r2SCAN+rVV10 run on trigonal Y3SrTe3I2 (#156) finished: contrast of the reflectance between polarisations at 555 nm = 2 points
r²SCAN run on cubic NbZrBa2O6 (#225) finished: shear modulus = 95 GPa, Young's modulus = 241 GPa
r²SCAN run on triclinic Mo6ZrS8 (#1) finished: density = 5.52 g/cm³, energy above competing phases = -23 meV/atom, cohesive energy = 5.18 eV/atom
r²SCAN run on Cs2NdReN4 (Pmn21) finished: electronic permittivity by r2SCAN = 5.08
r2SCAN+rVV10 run on trigonal Al3Y6LiS14 (#143), (11-21)-oriented surface finished: surface energy = 0.87 J/m²
GGA-PBEsol run on fluorite-type TmH2, (110)-oriented surface finished: surface energy = 1.30 J/m²
r²SCAN run on orthorhombic ScBiO3 (#33) finished: magnetic moment = 0.00 μB per atom
r2SCAN+U run on monoclinic MoCu3Sm4O12 (#11) finished: volume = 13.6 Å³ per atom
r²SCAN run on hexagonal VSc3N4 (#194) finished: largest atomic moment = 0.70 μB, magnetisation = 0.00 T, lead of parallel spins over the best other order = -20 meV per magnetic atom
r²SCAN run on orthorhombic AuCu9Ca2 (#25) finished: volume = 15.3 Å³ per atom
r2SCAN with the gap of HSE06, with independent particles run on rhombohedral ordered RuGe0.75Si0.25 (#146) finished: film's extinction coefficient k at 365 nm = 2.88, film's refractive index n at 365 nm = 3.24
r2SCAN+rVV10 run on tetragonal YTe3 (#141) finished: calculated band gap = 0.00 eV
phonons at Γ and the response to a field (r2SCAN) run on cubic WYBaRbO6 (#216), temperature: 900, bands: hse06, carriers: electrons, doping: 19 finished: static permittivity, as AMSET was given it = 34.8, polar phonon's effective energy = 67 meV
r²SCAN run on rhombohedral VAlMg2O6 (#146) finished: formation energy = -2.90 eV per atom
GGA-PBEsol run on HfTaWB2 (P4/mbm) finished: density = 15.01 g/cm³, energy above competing phases = 26 meV/atom, states at Fermi level = 0.24 per eV per atom
HSE run on monoclinic ZrBiYPbO6 (#13) finished: calculated band gap = 2.92 eV
r2SCAN+rVV10 run on trigonal PtNiS2Br2 (#164) finished: formation energy = -0.56 eV per atom
r²SCAN run on triclinic W2CuLaO8 (#2) finished: volume = 13.6 Å³ per atom; vs experiment: volume = 13.50 Å³/atom (diffraction)
r²SCAN run on Ge2Si (P42/ncm) finished: density = 4.25 g/cm³, energy above competing phases = 51 meV/atom, cohesive energy = 4.09 eV/atom
Boltzmann equation in r2SCAN run on trigonal AlSiCN (#156), temperature: 300, grain: 20 finished: mean lattice thermal conductivity at 300 K by the Boltzmann equation in r2SCAN = 300.86 W/(m K), lattice thermal conductivity in its worst direction at 300 K by the Boltzmann equation in r2SCAN = 234.64 W/(m K), ratio of the best direction's lattice thermal conductivity to the worst's at 300 K by the Boltzmann equation in r2SCAN = 1.42, mean width of the phonons, as a share of their frequency, at 300 K by the Boltzmann equation in r2SCAN = 0.18 %, share of the lattice thermal conductivity that is tunnelling between modes at 300 K by the Boltzmann equation in r2SCAN = 0.03 %, mean lattice thermal conductivity in r2SCAN at 300 K in grains of 20 nm = 29.8 W/(m K)
HSEsol run on hexagonal ScAs (#194) finished: formation energy = -1.36 eV per atom; vs experiment: ScAs (Fm-3m): formation enthalpy = -268 kJ/mol (298 K)
Boltzmann equation in r2SCAN, with Th's mass set to 140.1 run on rhombohedral ThCeO4 (#166), temperature: 300, mass of: Th, mass: 140.1 finished: mean lattice thermal conductivity at 300 K by the Boltzmann equation in r2SCAN, with one element's mass changed = 10.01 W/(m K), lattice thermal conductivity in its best direction at 300 K by the Boltzmann equation in r2SCAN, with one element's mass changed = 10.35 W/(m K), lattice thermal conductivity in its worst direction at 300 K by the Boltzmann equation in r2SCAN, with one element's mass changed = 9.84 W/(m K), ratio of the best direction's lattice thermal conductivity to the worst's at 300 K by the Boltzmann equation in r2SCAN, with one element's mass changed = 1.05, mean lattice thermal conductivity with one isotope of each element at 300 K by the Boltzmann equation in r2SCAN, with one element's mass changed = 10.02 W/(m K), mean width of the phonons, as a share of their frequency, at 300 K by the Boltzmann equation in r2SCAN, with one element's mass changed = 2.32 %
r²SCAN run on monoclinic Sr2La2MgO8 (#15) finished: bulk modulus = 110 GPa
r2SCAN+U run on Mn4Ti3Ge2O18 (C2/m) finished: largest atomic moment = 2.66 μB, magnetisation = 0.00 T, lead of parallel spins over the best other order = -2 meV per magnetic atom